DFT results

Ge<sub>2</sub>Si in I4/mmm, tetragonal by rSCAN => density of states N(E) averaged over approximately E<sub>F</sub> ± 0.2 eV 0.392 states/eV per atom, mean Fermi speed 11.57 10⁵ m/s
δ-WN in P-6m2 by LDA+SOC => density of states N(E) averaged over approximately E<sub>F</sub> ± 0.2 eV 0.548 states/eV per atom, mean Fermi speed 6.386 10⁵ m/s
cadmium metatantalate in P4<sub>2</sub>/mnm, tetragonal by SevenNet-l3i5 (machine-learned potential) => bulk modulus K 184 GPa
B<sub>4</sub>SbAs<sub>2</sub>P in P-42m, tetragonal by GFN1-xTB (tight binding) => bulk modulus K 146 GPa
intermetallic CaHfAg<sub>2</sub>Sn<sub>4</sub> in P4/mmm, tetragonal by PET-OMat-S (machine-learned potential) => mean atomic volume 23.2 Å³/atom
W2Ti in I4/mmm by PBE => mean atomic volume 16.1 Å³/atom
ordered W<sub>0.5</sub>Mo<sub>0.5</sub>Te<sub>2</sub> in P2<sub>1</sub>/m, monoclinic, +0.8% biaxial strain in the (001) plane by PBE+D3(BJ) => length of lattice vector a 6.351 Å, cell parameter along the b axis 3.510 Å, lattice constant c 13.31 Å, density 8.864 g/cm3, average nearest-neighbor distance ⟨d<sub>NN</sub>⟩ 2.741 Å, smallest first-neighbour distance of molybdenum 2.703 Å
tantalum pentoxide in Cmmm, orthorhombic, +4.5% uniaxial strain along [001] by PBE => mean atomic volume 14.7 Å³/atom; vs measured: unstrained Ta2O5 (Pmmm): volume 12.73 Å³/atom (diffraction)
γ-gallium selenide, +1.5% biaxial strain in the (0001) plane, other dimensions held by PBE+D3(BJ) => lowest Γ-point phonon frequency excluding acoustic modes (imaginary reported as negative) 54.93 cm^-1
In<sub>2</sub>GaPAs<sub>2</sub> in P3m1, trigonal by PET-OMAD-S (machine-learned potential) => Hill shear modulus 29.19 GPa, Hill Young's modulus E<sub>H</sub> 75.27 GPa, elastic constant C<sub>11</sub> 104.5 GPa, elastic constant C<sub>12</sub> 39.81 GPa, elastic constant C<sub>13</sub> 33.58 GPa, elastic constant C<sub>33</sub> 112.9 GPa
barium bismuth cobalt oxide (BaBi<sub>2</sub>Co<sub>2</sub>O<sub>7</sub>) in C2, monoclinic by r2SCAN => total magnetic moment per atom 0.00 μB/atom
half-Heusler titanium cobalt antimonide by MACE-MPA-0 (machine-learned potential) => lowest Γ-point phonon frequency excluding acoustic modes (imaginary reported as negative) 197.6 cm^-1
ordered Ga<sub>0.8</sub>Al<sub>0.2</sub>P<sub>0.4</sub>As<sub>0.6</sub> in R3m, rhombohedral, -0.5% biaxial strain in the (0001) plane by GFN1-xTB (tight binding) => mean atomic volume 22.9 Å³/atom
ordered ZnS<sub>0.5</sub>Te<sub>0.5</sub> in P3m1, trigonal, at 1.5 GPa by PBEsol => mean atomic volume 23.4 Å³/atom
27R-silicon carbide in R3m, rhombohedral, -1% uniaxial strain along [1-100] by PBEsol => harmonic mean of the directional hole effective masses 0.690 m₀, E<sub>strain</sub> 1.536 meV atom⁻¹, stress along the uniaxial loading direction (positive for tension) -4.705 GPa; vs measured: unstrained SiC (α, hexagonal, P63mc): hole mass 1 m_e
Al2AsSb in P-4m2 by PET-OMat-S (machine-learned potential) => bulk modulus K 57 GPa
TaSbO5 in Amm2 by MACE-MPA-0+D3(BJ) (machine-learned potential) => mean atomic volume 14.1 Å³/atom
tetragonal perovskite lead titanate by GW (G0W0 from PBE) (remark: doubtful: the step to a band edge, which was taken from another method's bands, may not hold here) => calculated E<sub>gap</sub> 3.83 eV
In3AlAs3Sb in R3m by SCAN => calculated E<sub>gap</sub> 0.00 eV
platinum nickel silicide (Pt<sub>5</sub>NiSi<sub>3</sub>) in Amm2, orthorhombic, -1% biaxial strain in the (001) plane by PBEsol => density of states N(E) averaged over approximately E<sub>F</sub> ± 0.2 eV 0.218 states/eV per atom, E<sub>strain</sub> 1.174 meV atom⁻¹, average in-plane stress (σ<sub>xx</sub> + σ<sub>yy</sub>)/2 (tensile > 0) -1.455 GPa
NbSSe in P-3m1 by GFN1-xTB (tight binding) => mean atomic volume 17.0 Å³/atom
hafnium zirconium nitride (HfZr<sub>2</sub>N<sub>3</sub>) in C2/c, monoclinic by PBE => density of states N(E) averaged over approximately E<sub>F</sub> ± 0.4 eV 0.309 states/eV per atom
intermetallic MnZn in Pm-3m, cubic, +1% biaxial strain in the (110) plane by PBEsol (remark: doubtful) => DOS spin polarization near E<sub>F</sub> -42.11 %
SnSSe, free-standing 2D crystal by PBEsol => electron affinity χ 5.23 eV
As2S3, sheet by PBEsol => ionization potential 5.61 eV
germanium monosulfide, free-standing 2D crystal, +1% biaxial strain in its plane by BLYP => lowest Γ-point phonon frequency excluding acoustic modes (imaginary reported as negative) 93.86 cm^-1
palladium diselenide in Pbca, orthorhombic by PBEsol (remark: doubtful: it includes the strain energy of another functional's geometry) => energy difference ΔE vs. the pyrite-type (Pa-3) polymorph -0.150 meV atom⁻¹
SnGeSi<sub>4</sub> in Imm2, orthorhombic, +0.5% biaxial strain in the (001) plane by PBEsol => E<sub>strain</sub> 0.448 meV atom⁻¹, average in-plane stress (σ<sub>xx</sub> + σ<sub>yy</sub>)/2 (tensile > 0) 0.669 GPa
ordered Al<sub>0.75</sub>Ga<sub>0.25</sub>Sb in P-43m, cubic by HSE06@PBE => calculated E<sub>gap</sub> 1.03 eV
iron cobalt nickel boride (FeCo<sub>2</sub>NiB<sub>2</sub>) in Cm, monoclinic, +2% biaxial strain in the (010) plane, other dimensions held by PBEsol (remark: doubtful) => total magnetic moment per atom 0.68 μB/atom
CsCl-type ruthenium aluminide by r2SCAN => density of states N(E) averaged over approximately E<sub>F</sub> ± 0.2 eV 0.765 states/eV per atom, mean Fermi speed 5.762 10⁵ m/s, Hill shear modulus 118.5 GPa, Hill Young's modulus E<sub>H</sub> 302.2 GPa, elastic constant C<sub>11</sub> 350.4 GPa, elastic constant C<sub>12</sub> 160.9 GPa; vs measured: shear modulus 106 GPa (polycrystal, experimental column of Table 8), Young's modulus 267 GPa
PbMgSSe in P6<sub>3</sub>mc, hexagonal by rev-vdW-DF2 => harmonic mean of the directional hole effective masses 0.702 m₀